Simulation summary

Q: What does RPBE give for TaNb3P4 [No. 5] (+3% biaxial strain in the (010) plane, other dimensions held)?
A: The calculated band gap is 0.00 eV.

Q: What does DFT (PBE) give for half-Heusler LiAuSb (-1.5% uniaxial strain along [110])?
A: The volume is 22.1 Å³ per atom.

Task: estimate the DFT (r2SCAN) result for Hf3Zr3Al6C10 [No. 156] (+1.5% biaxial strain in the (11-20) plane).
Answer: lattice constant a 3.363 Å, lattice constant c 27.89 Å, density 6.705 g/cm³, mean distance to the nearest neighbour 2.147 Å, shortest distance from Zr to its first shell of neighbours 2.307 Å and longest distance from Zr to its first shell of neighbours 2.548 Å

Task: estimate the DFT (PBE) result for Sr2ScNbO6 [No. 87].
Answer: formation energy -3.15 eV per atom

Q: What does DFT (PBE) give for Al4ZrC4 [No. 164]?
A: The formation energy is -0.33 eV per atom.

Task: estimate the TASK result for K2CuSb [Cmcm].
Answer: hole mass (harmonic mean over directions) 1.878 m_e

Task: estimate the AM05 result for CoTiF6 [No. 225] (-4.5% biaxial strain in the (001) plane) (remark: not the ground state).
Answer: magnetic moment 0.38 μB per atom

Q: What does DFT (LDA) give for spinel Y2CdS4 [Fd-3m]?
A: The volume is 24.0 Å³ per atom.

Q: What does GFN1-xTB (tight binding) give for SiGe [Iba2] (+1.2% biaxial strain in the (001) plane)?
A: The volume is 21.7 Å³ per atom.

Q: What does PET-MAD-S 1.6+D3(BJ) (machine-learned potential) give for YSc2AlN4 [P2/m]?
A: The bulk modulus is 190 GPa.

Task: estimate the DFT (PBEsol) result for PbSiGe2 [No. 115] (-1% uniaxial strain along [110]).
Answer: mean transverse strain 0.341 %

Q: What does SevenNet-0+D3(BJ) (machine-learned potential) give for Bi4O4Cl3Br [No. 38]?
A: The lowest optical phonon at the zone centre (negative if imaginary) is 58.79 cm⁻¹.

Task: estimate the WC result for Ni2ReSn [Fm-3m].
Answer: density of states within about 0.2 eV of the Fermi level 1.115 states/eV per atom, mean Fermi velocity 2.212 10⁵ m/s, spin polarisation near the Fermi level -13.01 % and largest spin moment on one atom 0.715 μB

Q: What does rSCAN give for face-centered cubic Co (no spin)?
A: The density of states within about 0.4 eV of the Fermi level is 2.087 states/eV per atom.

Task: estimate the DFT (LDA) result for GeSi3 [No. 115] (remark: without LO-TO splitting).
Answer: highest zone-center phonon 497 cm⁻¹
In experiments on Si0.75Ge0.25 (diamond-type random alloy, Fd-3m), the highest zone-centre phonon is 502 cm⁻¹ (film, 300 K, Raman scattering).

Task: estimate the DFT (r2SCAN) result for Ti3Ni3SiGe2 [No. 189].
Answer: volume 13.4 Å³ per atom